Simulation summary

At the PET-OMat-S (machine-learned potential) level, AlCuAgCo in I-4m2 ((001) biaxial strain, ε = +1%) shows a total energy per atom referenced to zero strain of 1.356 meV per atom and an average of the two in-plane principal stresses (tension taken as positive) of 1.613 GPa.
According to DFT (PBE), TiGe in P6<sub>3</sub>mc (keeping the SnGe lattice) (remark: without LO-TO splitting) has a highest-frequency Γ mode without LO–TO splitting of 196 cm⁻¹.
According to DFT (PBE), LiNbO3-type nickel(II) titanate ((0001) biaxial strain, ε = -2%) has a calculated energy band gap of 1.14 eV.
According to DFT (PBEsol), Zr<sub>2</sub>PbBaO<sub>6</sub> in Pmm2 has a lowest optical-branch frequency at the BZ center (negative for an imaginary mode) of 43.34 cm⁻¹.
In experiments on MoSi2 (I4/mmm), the volume is 13.42 Å³/atom (diffraction). According to revPBE, MoSi2 in P6/mmm has a cell volume per atom of 14.2 Å³ per atom.
At the DFT (PBEsol) level, Ru<sub>3</sub>Co<sub>3</sub>MoW in P-6m2 (under 10 GPa pressure) shows an average DOS within approximately ±0.2 eV of the Fermi level of 0.780 states/eV per atom.
At the PET-OMAD-S (machine-learned potential) level, Ge4S2SeTe in Cm (+1.5% uniaxial strain along [001]) shows a total energy per atom referenced to zero strain of 0.817 meV per atom and a stress along the uniaxial loading direction (positive for tension) of 0.833 GPa.
According to PW91, ScV2N2Br in P-6m2 (+1.5% uniaxial strain along [1-100]) has a cell volume per atom of 13.3 Å³ per atom.